Simulation summary

crystal	symmetry	system	theory	remark	result	observed
cubic CsPbCl3	Pm-3m	+1% uniaxial strain along [110]	PET-OMAD-S (machine-learned potential)	-	volume 36 Å3/atom	unstrained CsPbCl3 (Pm-3m): volume = 35.22 Å³/atom (diffraction)
HfScIr2	P4_2/mmc	+2.4% uniaxial strain along [100]	HSE06	-	volume 17 Å3/atom	-
gamma-Si3N4	Fd-3m	-	PBEsol	-	electron effective mass 0.38 m_e	Si3N4 (amorphous): electron mass = 0.5 m_e (film, approximate value)
La2Bi2O4I3Br	I4mm	-	r2SCAN+D3(BJ)	-	theoretical min. direct gap 2.383 eV	-
Cs3TaO4	I-42m	-	rSCAN	-	theoretical bandgap energy 3.6 eV	-
Cs2TlAlCl6	Fm-3m	-0.75% biaxial strain in the (111) plane	DD-PBE0	-	theoretical bandgap energy 6.0 eV	-
Cs2KYBr6	Fm-3m	+3.6% biaxial strain in the (001) plane, other dimensions held	HSE06	doubtful	harmonic mean of the directional hole effective masses 2.132 m_e	-
FeCo4In5	P4/mmm	+0.8% uniaxial strain along [110]	SevenNet-l3i5 (machine-learned potential)	-	volume 16 Å3/atom	-
Au5In	P-62m	-	r²SCAN	-	enthalpy of formation -0.1 eV per atom	-
ScTa2Ga4	I4/mmm	-	PBEsol	-	enthalpy of formation -0.4 eV per atom	-
Hf3Pd2Al3	P-62m	-	HSE06	-	volume 18 Å3/atom	-
NbPd	P4/mmm	-	AM05	-	D(E) averaged from about 0.2 eV below to about 0.2 eV above EF 0.753 states/eV per atom; mean Fermi speed 5.257 10⁵ m/s	-
C6H14O5	C2	at 1.5 GPa	r2SCAN+rVV10	-	harmonic mean of the directional hole effective masses 2.104 m_e	-
Ni2S3	R-3	on the lattice of Ni2Se3	vdW-DF3-opt1	-	D(E) averaged from about 0.2 eV below to about 0.2 eV above EF 0.647 states/eV per atom	-
HfMn2Ga5	I4/mmm	spins ferromagnetic	LAK	-	D(E) averaged from about 0.4 eV below to about 0.4 eV above EF 0.322 states/eV per atom; spin polarisation in the vicinity of the Fermi level -21.61 %; largest single-site spin moment (m_max) 3.415 μB	-
Rh3Co4Pt	Pmm2	-	r²SCAN	-	volume 13 Å3/atom	-